Simulation summary

formula, symmetry, system, functional, remark, result, lab value
Sc-In compound ScIn2, P6/mmm, -, rSCAN, doubtful: it includes the strain energy of another functional's geometry, heat of formation -0.40 eV atom⁻¹, -
La-Ag-In compound LaAgIn5, P4/mmm, -, GGA-PBEsol, -, heat of formation -0.31 eV atom⁻¹, -
chalcopyrite beryllium silicon nitride, -, at 5 GPa, optB86b-vdW, -, calculated min. direct gap 3.639 eV, -
ordered Ga0.25Al0.75As0.25Sb0.75, Amm2, at 1 GPa, GGA-PBEsol, -, atomic volume 27.0 Å^3/atom, -
Ca2CuInS4, I-42m, -, vdW-DF, -, heat of formation -1.37 eV atom⁻¹, -
strontium dicarbide-I, -, -1.2% biaxial strain in the (110) plane, HSE, -, a-axis lattice constant 4.096 Å; unit-cell parameter c 6.713 Å; mass density 3.293 g/cm³; mean NN distance 1.744 Å; minimum first-shell distance around C 1.250 Å; longest C bond length in the first coordination shell 1.250 Å, "unstrained SrC2 (I4/mmm): a = 4.11 Å, density = 3.19 g/cm³ (pycnometry)"
Cs2CaH2F2, I4/mmm, at 4 GPa, PBE0+SOC, -, min. optical phonon freq. at Γ (imag. as negative) 57.16 cm^-1, -
Ti-Tl compound Ti2Tl, I4/mmm, -, HSE, -, min. optical phonon freq. at Γ (imag. as negative) 152.7 cm^-1, -